Calculated properties

We ran DFT (r2SCAN) on ScMnSe3 in R-3 and found that its magnetisation is 0.41 T and its spin polarisation at Fermi level is 100 %.
When AlCuSc4 in Cm is calculated with DFT (r2SCAN), the magnetisation is 0.18 T and the spin polarisation at Fermi level is 18 %.
We ran r²SCAN+U on Ni2LaSr3O8 in Amm2 and found that its magnetisation is 0.065 T and its spin polarisation at Fermi level is 100 %.
Experimentally, V2Lu2O7 (Fd-3m) has a net moment of 0.176 μB/atom (at 5 K, by magnetisation measurements, on a polycrystal). We ran r²SCAN+U on V2Lu2O7 in P1 and found that its magnetisation is 0.15 T.
We ran DFT (r2SCAN) on Pt5Rh2Fe in Fmmm and found that its magnetisation is 0.71 T and its spin polarisation at Fermi level is -8 %.
When YbCdO2H2Cl2 in P3m1 is calculated with r²SCAN+rVV10, the magnetisation is 0.017 T and the spin polarisation at Fermi level is -90 %.
We ran DFT (r2SCAN) on ZnCo5Ti6 in Immm and found that its magnetisation is 0.30 T and its spin polarisation at Fermi level is 60 %.
When Zr2CrPt in P4/mmm is calculated with DFT (r2SCAN), the magnetisation is 0.11 T and the spin polarisation at Fermi level is -39 %.
When PdCo4Sc in F-43m is calculated with DFT (r2SCAN), the magnetisation is 1.00 T and the spin polarisation at Fermi level is -75 %.
When Y4Se2S in R-3m is calculated with r²SCAN+rVV10, the magnetisation is 0.080 T and the spin polarisation at Fermi level is -32 %.
When Pu3Br3F5 in P-62m is calculated with r²SCAN+rVV10, the magnetisation is 0.70 T and the spin polarisation at Fermi level is 100 %.
We ran r²SCAN+U+rVV10 on K3NaCr2Cl9 in P-3m1 and found that its magnetisation is 0.22 T.
We ran r²SCAN+U+rVV10 on TiIn2RbI6 in P1 and found that its magnetisation is 0.028 T.
When BiPd12Mn3 in P4/mmm is calculated with DFT (r2SCAN), the magnetisation is 0.70 T and the spin polarisation at Fermi level is -41 %.
We ran DFT (r2SCAN) on Co5Fe4 in I4/mmm and found that its magnetisation is 2.36 T and its spin polarisation at Fermi level is -58 %.
We ran DFT (r2SCAN) on Cr19S30 in P-1 and found that its magnetisation is 0.73 T and its spin polarisation at Fermi level is 100 %.